We ran PBEsol on the (11-20) surface of rhombohedral SrNiH₆ [R-3m] (11.6 Å thick layer) and found that its calculated direct band gap is 1.631 eV.
When the (110) surface of Pb3Sn2S4Se [I4mm] (11.7 Å film) is calculated with BEEF-vdW, the calculated direct band gap is 0.842 eV.
We ran HSE06 on a (010) slab of Pb₃Sn₂Se₅ (parent-cubic {100} orientation, thickness of about 9 Å, with replacement of the outermost tin by zinc) and found that its calculated direct band gap is 0.730 eV.
We ran HSE06 on tetragonal Rb₅Cl₄I [I4/mmm] and found that its calculated direct band gap is 5.090 eV.
We ran PBEsol on the (010) surface of monoclinic MgCd₂Zn₂S₅ [Cm] (3.9 Å thick layer) and found that its calculated direct band gap is 2.598 eV.
We ran HISS on the (010) surface of InTaO3 [C2/m] (8.3 Å film) and found that its calculated direct band gap is 2.672 eV.
We ran HSE06 on the (001) surface of SnGe2 [I41/amd] (18.0 Å film, hydrogen-capped) and found that its calculated direct band gap is 0.498 eV.
We ran r²SCAN on the (100) surface of orthorhombic Ga₅PSb₄ [Imm2] (6.3 Å thick layer) and found that its calculated direct band gap is 0.547 eV.
When a sheet of Ga2SeS [Pm] (1 layer) is calculated with PBEsol+D3(BJ), the calculated direct band gap is 2.334 eV.
When an isolated sheet of monoclinic SbSeO [C2] (thickness of 2 layers) is calculated with rVV10, the calculated direct band gap is 1.357 eV.
When the (100) surface of tetragonal KAg₂PSe₄ [I-42m] (10.3 Å thick layer) is calculated with HISS, the calculated direct band gap is 2.382 eV.
We ran HSE06 on the (010) surface of ScAgSnS3 [Cmcm] (20.5 Å film) and found that its calculated direct band gap is 1.997 eV.
When the (11-20) surface of CsNaPH [P3m1] (15.2 Å film) is calculated with rMS-RPBEl, the calculated direct band gap is 1.408 eV.
When MgS [P63mc] is calculated with HSE06@PBE, the calculated direct band gap is 4.489 eV.
Experimentally, bulk SrZn2P2 (P-3m1) has a smallest direct gap of 1.89 eV (powder, diffuse reflectance). When the (100) surface of tetragonal SrZn₂P₂ [I4/mmm] (11.7 Å thick layer) is calculated with HSE06, the calculated direct band gap is 0.688 eV.
We ran SCAN+rVV10 on the (010) surface of monoclinic RuBiSb [P2₁/c] (6.8 Å thick layer) (remark: doubtful: the gap is so narrow that the bands may be crossed or inverted) and found that its calculated direct band gap is 0.054 eV.
We ran PBEsol on the (010) surface of Bi2S2Se [Immm] (13.8 Å film) and found that its calculated direct band gap is 1.051 eV.
We ran PBEsol on the (010) surface of boron trioxide-II (6.9 Å thick layer) and found that its calculated direct band gap is 6.348 eV.
We ran HSE06 on the (100) surface of HfSi2C3 [Imm2] (6.4 Å film) and found that its calculated direct band gap is 1.690 eV.
We ran HSE06 on the (11-20) surface of rhombohedral Na₂Li₂CaBi₂ [R-3m] (7.4 Å thick layer) and found that its calculated direct band gap is 0.937 eV.
We ran HSE12 on an isolated sheet of monoclinic SrGe₂I₆ [C2/m] (thickness of 2 layers) and found that its calculated direct band gap is 3.367 eV.
We ran GAM on the (11-20) surface of Sr2CN2F2 [P-3m1] (6.0 Å film) and found that its calculated direct band gap is 2.417 eV.
When rhombohedral KBiSeTe [R3m] is calculated with GAM, the calculated direct band gap is 1.218 eV.
When cubic Cs₂ThCl₆ [Fm-3m] is calculated with HSEsol, the calculated direct band gap is 6.507 eV.